Computed values

[DFT (PBEsol)] Ta2Nb6AsP7 (space group Pm), neutral P vacancy (site 1 of 7), 32-atom cell: calculated HOMO-LUMO gap = 0.000 eV
[r2SCAN meta-GGA] Hf8In3GaC4 (space group Imm2): calculated density = 11.40 g/cm³, ⟨dNN⟩ = 2.465 Å, lattice parameter along the a axis = 3.302 Å, lattice parameter b = 29.18 Å, c lattice constant = 5.713 Å, mean Ga–neighbor distance (12 nearest neighbors) = 3.166 Å
[DFT (PBEsol)] (110)-oriented W2MoGe3Si3 surface (space group I4mm), 9.2 Å film: work function φ = 4.43 eV
[DFT (PBEsol)] Sr2InAu3Sn4 intermetallic (space group P-4m2): electronic DOS in a window of about ±0.4 eV centered on the Fermi energy = 0.288 states/eV per atom
[DFT (PBEsol)] Fe2Pt5Pd5 intermetallic (space group C2/m), point defect Cu_Pd (next to 2 Fe, 4 Pd and 6 Pt), 1 in 15: electronic DOS in a window of about ±0.4 eV centered on the Fermi energy = 0.950 states/eV per atom, spin polarisation in the vicinity of the Fermi level = -11.26 %, net spin magnetisation per cell = 26.25 μB, maximum local spin moment = 3.240 μB
[DFT (PBEsol)] CsTiO6I (space group P312): elastic tensor component C33 = 52.03 GPa, elastic tensor component C44 = 12.42 GPa, VRH Poisson's ratio = 0.320, speed of sound (longitudinal, polycrystalline) = 4.342 km s⁻¹, vt (polycrystal) = 2.236 km s⁻¹, Debye characteristic temperature from elastic data = 287.9 K
[r2SCAN meta-GGA] Ta2NbNi3Al6 intermetallic (space group Cm), neutral point defect V_Ni (next to 4 Al, 3 Ni and 4 Ta), 36-atom cell: electronic DOS in a window of about ±0.4 eV centered on the Fermi energy = 0.614 states/eV per atom
[HSE06 hybrid DFT] bismuth orthosilicate (Bi4Si3O12) (space group I-43d), point defect Te_Bi, 1 in 8: calculated maximum bandgap in the neighbourhood of the Fermi energy = 3.481 eV, calculated HOMO-LUMO gap = 0.822 eV, net spin magnetisation per cell = 1 μB, maximum local spin moment = 0.575 μB [experiment: undoped Bi4Si3O12 (I-43d): optical gap 4.35 eV (single crystal, transmission cut-off wavelength)]
[r2SCAN+SOC] tantalum vanadium silicide TaV2Si6 (space group C222), (001) facet, 6.4 Å film: surface energy σ = 2.29 J/m²
[r2SCAN meta-GGA] (010)-oriented RbBr2Cl surface (space group Cm), 10.2 Å film: conduction band minimum below the vacuum level = 4.33 eV
[r2SCAN+D3(BJ)] vanadium trichloride (VCl3) (space group P-31m): formation energy per atom = -1.66 eV atom⁻¹ [experiment: VCl3 (R-3): formation enthalpy -580.7 kJ/mol, or -1.505 eV/atom (298 K)]
[r2SCAN+SOC] Y6ZnTe3S2 (space group C2/m), point defect I_Te (site 1 of 2), 1 in 9 (remark: doubtful: it includes the strain energy of another functional's geometry): substitution energy = 1.03 eV